| crystal | symmetry | case | expt. | method | cell volume per atom [Å3/atom] |
|---|---|---|---|---|---|
| wurtzite MgTe | - | - | volume 32.42 Å³/atom (diffraction) | r2SCAN | 33.8 |
| trigonal Re8B | P-3m1, no. 164 | spin-unpolarized | - | r2SCAN | 13.8 |